TaHfWC<sub>3</sub> (space group I4mm, tetragonal) / DFT-PBE / mass per unit volume: 14.15 g/cc / average nearest-neighbour interatomic distance: 2.229 Å / cell parameter a: 3.176 Å / c lattice constant: 13.47 Å / mean distance d<sub>avg</sub> of the 6 nearest atoms from the Hf site: 2.258 Å
1T-platinum diselenide (space group P-3m1, trigonal), (0001) biaxial strain, ε = -1% / PBE+D3(BJ) / strain component in the direction normal to (0001): 1.459 %
Nb<sub>7</sub>NiSi<sub>8</sub> (space group Pm, monoclinic) / DFT (LDA) / computed energy gap: 0.00 eV
MnCl<sub>3</sub> (manganese trichloride), two-dimensional (2D) nanosheet / DFT (LDA) / net magnetization: 0.25 μ_B/atom
TiMoC<sub>2</sub> (space group R-3m, rhombohedral), under 9 GPa pressure / SCAN / N(E) within ~0.2 eV of E<sub>F</sub>: 0.306 states/eV per atom / average band velocity magnitude at E<sub>F</sub>: 5.608 10⁵ m/s
La<sub>2</sub>ScAlO<sub>6</sub> (space group C2/m, monoclinic) / DFT-PBEsol / orientationally averaged effective hole mass (harmonic average): 1.443 m₀
HfTiN<sub>2</sub> (space group P4/nmm, tetragonal) / DFT-PBE / N(E) within ~0.2 eV of E<sub>F</sub>: 0.404 states/eV per atom
Al<sub>3</sub>In<sub>3</sub>N<sub>4</sub>P<sub>2</sub> (space group Amm2, orthorhombic) / DFT (LDA) (remark: doubtful: the average over energy may be far from the value at the Fermi level itself, and can even change the other way) / N(E) within ~0.4 eV of E<sub>F</sub>: 0.167 states/eV per atom
Ac<sub>3</sub>Ge (space group P6<sub>3</sub>/mmc, hexagonal) / DFT-r2SCAN (remark: doubtful) / N(E) within ~0.2 eV of E<sub>F</sub>: 0.951 states/eV per atom
PbSi<sub>5</sub>N<sub>8</sub> (space group R-3m, rhombohedral) / DFT-PBEsol (remark: without LO-TO splitting) / maximum zone-center phonon frequency (no LO-TO splitting): 876 1/cm
Sc3InAl2N6 (space group C2), -3% uniaxial strain along [001] / PET-OMat-S (machine-learned potential) / V/N: 10.6 Å3/atom
Ga<sub>2</sub>NSb (space group P3m1, trigonal) / DFT-PBEsol / mass per unit volume: 6.095 g/cc / average nearest-neighbour interatomic distance: 2.151 Å / cell parameter a: 3.593 Å / c lattice constant: 6.708 Å / mean distance d<sub>avg</sub> of the 4 nearest atoms from the Sb site: 2.636 Å
InAlP<sub>2</sub> (space group R3m, rhombohedral), under uniaxial strain of -1.2% in the [11-20] direction / HSE03 / computed lowest direct bandgap: 2.035 eV; vs experiment: Al0.5In0.5P (alloy, F-43m): smallest direct gap 2.69 eV (film, 5 K)
In<sub>7</sub>AlSb<sub>7</sub>As (space group Pm, monoclinic) / DFT-PBEsol / computed energy gap: 0.00 eV
MoSSe, sheet, +1% biaxial strain in its plane / Stillinger-Weber (force field) (remark: without LO-TO splitting) / maximum zone-center phonon frequency (no LO-TO splitting): 490 1/cm
K2NiF4-type strontium orthostannate (space group I4/mmm, tetragonal), (100) biaxial strain, ε = +2% / rigid-ion Morse (force field) / V/N: 15.5 Å3/atom
HfSe<sub>2</sub> (hafnium diselenide), two-dimensional (2D) nanosheet / HSE06@PBE / CBM depth below vacuum: 4.58 eV
GeSi3O8 (space group P-4) / DFT-PBEsol / V/N: 15.3 Å3/atom
PbGeO<sub>2</sub>Te (space group I4mm, tetragonal) / MACE-MPA-0 (machine-learned potential) / elastic stiffness coefficient c<sub>11</sub>: 49.92 GPa / elastic stiffness coefficient c<sub>12</sub>: 91.92 GPa / elastic stiffness coefficient c<sub>13</sub>: 17.27 GPa / elastic stiffness coefficient c<sub>33</sub>: 74.30 GPa / elastic stiffness coefficient c<sub>44</sub>: 11.59 GPa
Sn2SSe3 (space group C2/m) / PBEsol+D3 (remark: doubtful) / conduction-band effective mass: 0.27 m₀
GeSi<sub>11</sub> (space group Pmm2, orthorhombic) / GW (G₀W₀@PBE) / computed energy gap: 1.01 eV
Ge<sub>15</sub>Si (space group P3m1, trigonal), (0001) biaxial strain, ε = +1.2% / Tersoff (force field) / V/N: 22.9 Å3/atom
TaMo<sub>3</sub>S<sub>5</sub>Te<sub>3</sub> (space group Pm, monoclinic), (001) biaxial strain, ε = -2.4% / PBE+D3(BJ) / N(E) within ~0.4 eV of E<sub>F</sub>: 0.279 states/eV per atom / energy relative to the unstrained structure: 16.21 meV per atom / ⟨σ<sub>∥</sub>⟩ (tension positive): -5.566 GPa
TiPtSe<sub>4</sub> (space group P2/m, monoclinic) / DFT-PBE (remark: doubtful) / N(E) within ~0.2 eV of E<sub>F</sub>: 0.253 states/eV per atom